PBE+D3(BJ) predicts that CuInF4 in C2/m (-2.4% biaxial strain in the (001) plane) has a volume of 14.0 Å3/atom.

SevenNet-0 (machine-learned potential) predicts that Na4LiF5 in R-3m has a volume of 12.0 Å3/atom.

DFT (PBE) predicts that Zr2PtNiSn2 in R3m has a volume of 20.7 Å3/atom.

PET-MAD-S 1.6 (machine-learned potential) gives Ta5TiC6 in C2/m (-3% biaxial strain in the (001) plane) a volume of 10.6 Å3/atom.

DFT (PBEsol) gives LiTiV2O6 in Cm (-1.6% biaxial strain in the (100) plane) a volume of 10.1 Å3/atom.

PET-MAD-S 1.6 (machine-learned potential) predicts that Al2AsSb in R3m has a volume of 26.2 Å3/atom.

MACE-MPA-0 (machine-learned potential) gives rhombohedral double perovskite Ba2BiTaO6 a volume of 16.3 Å3/atom.

rVV10 gives BST 50/50 in Fm-3m (+4.5% biaxial strain in the (001) plane) a volume of 13.6 Å3/atom.

rev-vdW-DF2 gives SnHg2SeTe2 in P3m1 a volume of 27.8 Å3/atom.

PET-OMat-S (machine-learned potential) gives BaCaNb2O6 in P4/mmm a volume of 13.8 Å3/atom.

DFT (PBEsol) gives Ta2Nb2As4SbP3 in Cm a volume of 17.5 Å3/atom.

PET-MAD-S 1.6 (machine-learned potential) gives Sb2S2Te in I4/mmm (at 3 GPa) a volume of 24.2 Å3/atom.

SevenNet-0+D3(BJ) (machine-learned potential) gives Mo2Se3Te in P-6m2 (P3m1 order with 15% unlike pairs) a volume of 21.2 Å3/atom.

MACE-MPA-0 (machine-learned potential) gives platinum monosilicide in Pm-3m a volume of 14.5 Å3/atom. Measurements on PtSi (Pnma) find a volume of 14.79 Å³/atom (diffraction).

PET-OMAD-S (machine-learned potential) predicts that InAlAsP in Pmm2 (-1% uniaxial strain along [100]) has a volume of 23.9 Å3/atom.

DFT (PBE) predicts that Sr3CdF8 in Pm-3m has a volume of 16.0 Å3/atom.